DFT results

* Sr3InO (No. 221): TM volume 27.9 Å³/atom
* Pb3Sn2S3Se2 (No. 160), pressure: 2 GPa: DFT (r2SCAN) (remark: without LO-TO splitting) top optical phonon 238 cm-1
* TaSi7C2Ge6 (No. 44): DFT (r2SCAN) energy of formation 0.47 eV/atom
* Ti5AlMo3Ni3 (No. 35): DFT-PBEsol energy of formation -0.30 eV/atom
* WMnO4 (No. 65): DFT-PBEsol density of states within about 0.4 eV of the Fermi level 0.416 states/eV per atom, highest zone-centre vibration of the computed cell 736.9 cm⁻¹, largest spin moment on one atom 3.480 μB; vs measured: WMnO4 (wolframite, monoclinic P2/c): ordered moment = 4.5 μB (for Mn, 9 K, neutron diffraction)
* AlB3N4 (No. 115), (001)-plane biaxial strain: +2.4%: DFT-PBEsol volume 7.1 Å³/atom
* ZrTiSe2Te2 (No. 156), +0.5% uniaxial deformation along [11-20]: rVV10 lowest optical phonon at the zone centre (negative if imaginary) 23.96 cm⁻¹
* TiSi3C4 (No. 156): DFT (r2SCAN) (remark: without LO-TO splitting) top optical phonon 874 cm-1